At the r2SCAN level, Si in Ia-3 (remark: without LO-TO splitting) shows a maximum zone-center phonon frequency (no LO-TO splitting) of 454 1/cm. Experimentally, Si (Fd-3m) has a highest zone-centre phonon of 521 cm⁻¹ (at room temperature, by Raman spectroscopy).
At the r2SCAN + spin-orbit coupling level, electrons in the conduction band of Mg2 O14 Sb3 Y3 in R-3m, #166 shows a S (900 K, doping 1e+18 cm⁻³) of -526 μV K⁻¹, a S (900 K, doping 1e+19 cm⁻³) of -330 μV K⁻¹ and a S (900 K, doping 1e+20 cm⁻³) of -150 μV K⁻¹.
According to r2SCAN, D019 MoRh3 in P63/mmc, #194 has a square root of the c-axis mean-square displacement (MSD) of Mo at 298 K of 0.054 Å, an rms thermal displacement of Mo atoms normal to the c axis at 298 K of 0.054 Å, a square root of the c-axis mean-square displacement (MSD) of Rh at 298 K of 0.057 Å and an rms thermal displacement of Rh atoms normal to the c axis at 298 K of 0.055 Å.
At the HSE06 level, In2 S5 Te1 in P1, #1 shows an ε∞ of 5.93, a RI of 2.43, a double refraction of 0.488, a sub-bandgap reflectance of 0.174 and an electronic polarisability of 32.8 Å³ per formula unit.
At the HSE06 + spin-orbit coupling level, positive charge carriers (holes) in Cu2 Mg1 S4 Si1 in I-42m, #121 shows a S (600 K, doping 1e+18 cm⁻³) of 714 μV K⁻¹, a S (600 K, doping 1e+19 cm⁻³) of 516 μV K⁻¹, a S (600 K, doping 1e+20 cm⁻³) of 325 μV K⁻¹ and a S (600 K, doping 1e+21 cm⁻³) of 169 μV K⁻¹.
According to r2SCAN+U+rVV10 and r2SCAN+U, WO3N2H4 in P3221 has a frequency ω of the strongest infrared-active mode of 812 1/cm, an integrated molar absorption coefficient of the strongest IR band of 1424 km/mol, a combined IR intensity of all vibrational modes of 7148 km/mol and a highest longitudinal-optic (LO) polar mode frequency of 3397 1/cm.
At the r2SCAN+U+rVV10 level, VO(OH)2 (vanadyl hydroxide) in C2/c, #15 (T/K = 300) shows a median free path ℓ of the phonons that carry heat of 32 nm, a median group velocity of heat-carrying phonons of 3.8 km/s and a thermal-conductivity-weighted median phonon lifetime of 8.2 ps.
According to r2SCAN+U, orthorhombic erbium manganite (T/K = 300) has a cutoff frequency for 50% of the phonon heat transport in 100 nm grains of 80 1/cm and a cutoff frequency for 90% of the phonon heat transport in 100 nm grains of 415 1/cm.
According to r2SCAN, MgZnS2 in Pna21 has a spontaneous electric polarisation (Ps) of 59.0 μC/cm2, a ferroelectric switching barrier (upper bound) of 111 meV/atom, an upper bound on the polar well depth of 111 meV/atom, an upper limit of the intrinsic coercive field of 28.0 MV/cm and an energy of the nonpolar reference structure relative to the polar phase of 111 meV/atom.
According to r2SCAN, C1 N3 Ta4 in Pm-3m, #221 (remark: has imaginary modes) has a min. phonon freq. (imag. as negative) of -192 1/cm and a phonon cutoff frequency of 642 1/cm.
According to r2SCAN and r2SCAN+rVV10, In(IO3)2(OH)·H2O in P-1, #2 has a static dielectric constant ε0 of 10.1.
According to HSE06 + spin-orbit coupling, holes in Th3N4 in R-3m has a maximum power factor per unit relaxation time (PF/τ) at 300 K of 13 ×10¹⁰ W/(m K² s), a maximum power factor per unit relaxation time (PF/τ) at 600 K of 26 ×10¹⁰ W/(m K² s) and a maximum power factor per unit relaxation time (PF/τ) at 900 K of 39 ×10¹⁰ W/(m K² s).